{"formula": "Rb4AuCl3", "sg": "Pm-3m", "xc": "LDA", "theoretical lowest direct band-gap energy E_dir [eV]": 3.667}
{"formula": "Ac2Br2SSe", "sg": "#115", "case": "+1.5% biaxial strain in (001), no Poisson relaxation", "xc": "HSE06", "theoretical lowest direct band-gap energy E_dir [eV]": 4.169}
{"formula": "Rb4SSe", "sg": "#166", "case": "in the Cs4SSe lattice", "xc": "HSE06", "theoretical lowest direct band-gap energy E_dir [eV]": 2.518}
{"formula": "HfO8Si2Ti", "sg": "#21", "case": "-2.25% [010] uniaxial strain", "xc": "HSE06", "theoretical lowest direct band-gap energy E_dir [eV]": 4.048}
{"formula": "CaCd2ZnSe4", "sg": "R3m", "case": "at 4 GPa", "xc": "evGW0@PBEsol", "theoretical lowest direct band-gap energy E_dir [eV]": 1.905}
{"formula": "AlBN2", "sg": "#26", "case": "-0.5% (001) biaxial strain", "xc": "HSE06", "theoretical lowest direct band-gap energy E_dir [eV]": 6.154}
{"formula": "AsBe2N3", "sg": "#36", "case": "at a pressure of 10 GPa", "xc": "HSE06", "theoretical lowest direct band-gap energy E_dir [eV]": 5.540}
{"formula": "Cu2GaInSe4", "sg": "#82", "xc": "evGW0@r2SCAN", "theoretical lowest direct band-gap energy E_dir [eV]": 0.530}
{"formula": "Bi2GeTe4", "sg": "#166", "measured": "band gap = 0.2 eV", "xc": "optB88-vdW", "theoretical lowest direct band-gap energy E_dir [eV]": 0.673}
{"formula": "Ca2O5Zn3", "sg": "#160", "xc": "HSE06", "theoretical lowest direct band-gap energy E_dir [eV]": 2.900}
{"formula": "BaBrI", "sg": "#62", "measured": "band gap = 5.58 eV (measured exciton peak)", "xc": "HSE06", "theoretical lowest direct band-gap energy E_dir [eV]": 4.501}
{"formula": "InGa2P2As", "sg": "I-4m2", "case": "at 2 GPa", "xc": "HSE12", "theoretical lowest direct band-gap energy E_dir [eV]": 2.033}